DFT results

At the MACE-MPA-0 (machine-learned potential) level, HfC (space group Fm-3m) (on the lattice of NbC) (remark: without LO-TO splitting) shows a highest phonon wavenumber at q = 0 (without LO–TO splitting) of 480 1/cm.
At the MACE-MPA-0 (machine-learned potential) level, a two-dimensional (2D) nanosheet of C (+1% uniaxial strain in its plane, at right angles to a shortest lattice vector) (remark: without LO-TO splitting) shows a highest phonon wavenumber at q = 0 (without LO–TO splitting) of 1214 1/cm.
According to PET-OMat-S (machine-learned potential), Sc₅AlN₆ (space group #12) (remark: without LO-TO splitting) has a highest phonon wavenumber at q = 0 (without LO–TO splitting) of 680 1/cm.
According to PET-OMat-S+D3(BJ) (machine-learned potential), GeWO₅ (space group #107) (remark: without LO-TO splitting) has a highest phonon wavenumber at q = 0 (without LO–TO splitting) of 1029 1/cm.
At the PET-OMat-S (machine-learned potential) level, Cd₅SnS₂Se₄ (space group #156) (remark: without LO-TO splitting) shows a highest phonon wavenumber at q = 0 (without LO–TO splitting) of 259 1/cm.
At the DFT-PBEsol level, ordered In₀.₇₅Ga₀.₂₅P (space group #217) (remark: without LO-TO splitting) shows a highest phonon wavenumber at q = 0 (without LO–TO splitting) of 301 1/cm.
According to PET-OMat-S (machine-learned potential), ordered In₀.₅Ga₀.₅P₀.₅As₀.₅ (space group #160) (+1.5% uniaxial strain along [0001]) (remark: without LO-TO splitting) has a highest phonon wavenumber at q = 0 (without LO–TO splitting) of 297 1/cm.
According to PET-OMat-S (machine-learned potential), In₄C₃N (space group #221) (remark: without LO-TO splitting) has a highest phonon wavenumber at q = 0 (without LO–TO splitting) of 465 1/cm.
At the DFT (LDA) level, BaMg₂Bi₂ (space group #164) (+1.2% uniaxial strain along [0001]) (remark: without LO-TO splitting) shows a highest phonon wavenumber at q = 0 (without LO–TO splitting) of 226 1/cm.
At the rigid-ion Morse (force field) level, SrAl₂ZrO₆ (space group #155) (remark: without LO-TO splitting) shows a highest phonon wavenumber at q = 0 (without LO–TO splitting) of 903 1/cm.
At the MACE-MPA-0 (machine-learned potential) level, GaAlNSb (space group #26) (remark: doubtful: it relaxed to a cell whose proportions differ from the given one's by over 8%; without LO-TO splitting) shows a highest phonon wavenumber at q = 0 (without LO–TO splitting) of 592 1/cm.
At the DFT-PBE level, AgAlTe2 (space group R-3m) (on the lattice of AuAlTe2) (remark: without LO-TO splitting) shows a highest phonon wavenumber at q = 0 (without LO–TO splitting) of 264 1/cm.
At the DFT-PBEsol level, ordered AlAs₀.₅Sb₀.₅ (space group #115) (+1% biaxial strain in the (001) plane) (remark: without LO-TO splitting) shows a highest phonon wavenumber at q = 0 (without LO–TO splitting) of 350 1/cm.
At the DFT-r2SCAN level, CdSnSeTe (space group P3m1) (on the lattice of CdZnSeTe) (remark: without LO-TO splitting) shows a highest phonon wavenumber at q = 0 (without LO–TO splitting) of 223 1/cm.
According to DFT (LDA), PbZnSSe (space group P3m1) (-3% uniaxial strain along [0001]) (remark: without LO-TO splitting) has a highest phonon wavenumber at q = 0 (without LO–TO splitting) of 262 1/cm.
According to PET-OMat-S (machine-learned potential), Cr₄C₃N (space group #221) (remark: not the ground state; without LO-TO splitting) has a highest phonon wavenumber at q = 0 (without LO–TO splitting) of 553 1/cm.
At the MACE-MPA-0 (machine-learned potential) level, ordered Ga₀.₅Al₀.₅P₀.₇₅Sb₀.₂₅ (space group #6) (remark: without LO-TO splitting) shows a highest phonon wavenumber at q = 0 (without LO–TO splitting) of 415 1/cm.
At the PET-OMat-S (machine-learned potential) level, α-Zr (+3% biaxial strain in the (10-10) plane, other dimensions held) (remark: without LO-TO splitting) shows a highest phonon wavenumber at q = 0 (without LO–TO splitting) of 104 1/cm.
At the MACE-MPA-0 (machine-learned potential) level, NaSrGa₆ (space group #123) (remark: without LO-TO splitting) shows a highest phonon wavenumber at q = 0 (without LO–TO splitting) of 220 1/cm.
At the DFT-r2SCAN level, NaCl-type ThN (remark: without LO-TO splitting) shows a highest phonon wavenumber at q = 0 (without LO–TO splitting) of 357 1/cm.
At the AM05 level, theta-TaN (space group P-6m2) (remark: without LO-TO splitting) shows a highest phonon wavenumber at q = 0 (without LO–TO splitting) of 552 1/cm.
In experiments on Si0.5Ge0.5 (diamond-type random alloy, Fd-3m), the highest zone-centre phonon is 490 cm⁻¹ (film, 300 K, Raman scattering). According to Tersoff (force field), ordered Si₀.₅Ge₀.₅ (space group #25) (+0.8% biaxial strain in the (001) plane) (remark: without LO-TO splitting) has a highest phonon wavenumber at q = 0 (without LO–TO splitting) of 497 1/cm.
According to MACE-MPA-0 (machine-learned potential), NdNiAuSi3 (space group P-6m2) (remark: without LO-TO splitting) has a highest phonon wavenumber at q = 0 (without LO–TO splitting) of 385 1/cm.
According to PET-OMat-S (machine-learned potential), MnFePt₆ (space group #123) (remark: without LO-TO splitting) has a highest phonon wavenumber at q = 0 (without LO–TO splitting) of 197 1/cm.